Calculated properties

- CuAu-I-type PdMn, +1.8% shear strain between [100] and [001]: PBE net magnetization 0.00 Bohr magnetons per atom
- Nb2TaCN2 (C2/m), at 8 GPa: r²SCAN D(E) averaged from about 0.4 eV below to about 0.4 eV above EF 0.401 states/eV per atom
- ZnCd2Se3 (I-4m2): MS2 calculated energy band gap 1.06 eV [experiment: ZnCd2Se3 (alloy, P63mc): band gap = 1.99 eV (295 K, photoluminescence)]
- MnP-type molybdenum monoarsenide (Pnma): rSCAN D(E) averaged from about 0.2 eV below to about 0.2 eV above EF 0.563 states/eV per atom
- ordered Sn0.25Si0.25Ge0.5 (P-4m2): r²SCAN (remark: doubtful: differences from other cells or methods may come from unequal k-meshes, smearings or other settings) c44 56.66 GPa
- HfSnO4 (Cmmm), -1.5% uniaxial strain along [010]: GW (G0W0 from PBEsol) calculated Eg (direct) 3.778 eV
- Ti2BiKO6 (P4/mmm): r²SCAN (remark: doubtful) harmonic mean of the directional hole effective masses 1.533 mₑ
- Hf2PbBaO6 (P4/mmm), -3% biaxial strain in the (001) plane: PBEsol strain perpendicular to the (001) plane 1.685 %
- Al4GaN5 (R3m), +1.6% biaxial strain in the (0001) plane: PBEsol average electron effective mass 0.38 mₑ
- ordered Ba0.5Sr0.5HfO3 (Amm2): RPBE (remark: doubtful) enthalpy of formation -3.37 eV atom⁻¹
- Co11Rh (Pmm2): PBEsol atomic volume 10.7 Å^3/atom
- MoZrO4 (P2_1), +3% uniaxial strain along [001]: PET-OMAD-S (machine-learned potential) total energy per atom referenced to zero strain 5.269 meV per atom, stress along the uniaxial loading direction (positive for tension) 4.596 GPa